We ran r2SCAN on ZrMgN₂ [R3̄m] ((0001)-plane biaxial strain: -3%) and found that its volume is 10.9 Å³/atom. We ran PBEsol+D3 on K6S2Se [I4/mmm] (remark: doubtful: it includes the strain energy of another functional's geometry) and found that its energy of formation is -1.14 eV/atom. When lithium bromide [P4₂/mnm] is calculated with BLYP, the static permittivity is 5.0. Experiment gives LiBr (NaCl type, Fm-3m) a static permittivity of 13.2 (infrared reflectivity oscillator fit). We ran r2SCAN on Pd₂ZrO₆ [P3̄1m] (uniaxial strain ε = -1% along [11̄00]) and found that its mean transverse strain is 0.393 %. We ran evGW@r²SCAN on stannite Cu2CdSiTe4 [I-42m] and found that its computed band gap is 1.01 eV. When SnAgBa [P4/nmm] is calculated with SOGGA, the energy of formation is -0.49 eV/atom. When TlRh₂CaSi [I4mm] (pressurized to 5 GPa) is calculated with r²SCAN+rVV10+SOC, the computed band gap is 0.00 eV. We ran r2SCAN on ordered Hf₀.₅Zr₀.₅WV₂Ge₂ [I4mm] and found that its computed band gap is 0.00 eV. When cubic boron nitride is calculated with DD-r²SCANH, the computed smallest direct gap is 11.64 eV. Measurements on BN (hexagonal layered, P63/mmc) find a smallest direct gap of 6.36 eV (film, 300 K, photocurrent excitation spectroscopy). When Sr4Ir4AlGaSi2 [I4mm] is calculated with PBEsol, the bulk modulus is 51 GPa. When VCu₂LiSeS₃ [Cm] is calculated with LDA, the longitudinal speed of sound in a polycrystal is 3.660 km/s, the transverse speed of sound in a polycrystal is 1.926 km/s and the elastic Debye temperature is 235.9 K. We ran PBEsol on YAP (yttrium orthoaluminate) ((001)-plane biaxial strain: -0.8%) and found that its energy relative to the unstrained cell is 1.474 meV/atom and its mean in-plane stress, positive in tension is -2.943 GPa.